Simulation summary

[HSE06] CrBaP2O7 [P-1]: mean atomic volume = 13.4 Å^3/atom; vs expt.: volume 13.11 Å³/atom (diffraction)
[r²SCAN] Sn2PtFeNb2 [I-42d]: B0 = 171 GPa
[vdW-DF2] NiCdF4 [Cmmm]: magnetic moment per atom = 0.33 μB per atom
[HSE12] Fr2Se, (110) film, about 15 Å thick: theoretical minimum direct band gap = 2.248 eV
[HSE06] CdMgSeTe [R3m]: theoretical VBM–CBM gap = 1.81 eV
[r²SCAN] Cu2CdSiS4 [Pmn21], Fe substituting for Si, 1 in 4: a-axis lattice constant = 7.611 Å, cell length b = 6.467 Å, length of lattice vector c = 6.261 Å, ⟨d⟩ from the doped site to its 4 NNs = 2.248 Å, relative variation of the volume per atom = 0.778 %
[PBEsol] Hf2ZrPd9 [P4/mmm] (remark: doubtful: the average over energy may be far from the value at the Fermi level itself, and can even change the other way): electronic density of states near the Fermi level (within about 0.4 eV) = 0.578 states/eV per atom
[r²SCAN] Hf3C2 [R-3m], (11-20) slab, 4.9 Å thick: average nearest-neighbor distance ⟨dNN⟩ = 2.159 Å, film thickness (nucleus to nucleus) = 3.130 Å, closest atom–atom distance = 2.098 Å
[r²SCAN] AlSr2GeP [P21/m]: theoretical VBM–CBM gap = 0.46 eV
[LDA] Ga2CuZr6 [P31m], Ga-site Cd (Cd_Ga), site fraction 1/12 (remark: doubtful: it includes the strain energy of another functional's geometry): substitutional energy = 1.47 eV
[HSE06] NiRh4Ir4, film with its surfaces parallel to the (110) planes, about 11 Å thick, orientation given in the ordered crystal's axes, with platinum in place of the outermost iridium: E_vac − EF = 5.31 eV
[r²SCAN] Ga2MnMo3C2 [P3m1]: magnetic moment per atom = 0.28 μB per atom
[PBEsol] CuAlSTe [Cc]: B0 = 72 GPa
[r²SCAN] Mo6WNb [P4/mmm], neutral Mo on the Nb site (Mo_Nb), 32-site supercell: mean radial displacement of the defect's first coordination shell (positive outward) = -0.020 Å, largest displacement of a host atom = 0.020 Å
[r²SCAN+D3(BJ)-ATM] aluminum sulfide (Al2S3) [R-3], neutral vacant S site (Va_S), 70-site supercell, μ_Al at the Al-rich limit (remark: doubtful: it includes the strain energy of another functional's geometry): defect formation energy = 2.22 eV
[r²SCAN+rVV10] Sn2Pb2S3Se [R-3m], Pb-site Ga (Ga_Pb), site fraction 1/8: theoretical HOMO-LUMO gap = 0.000 eV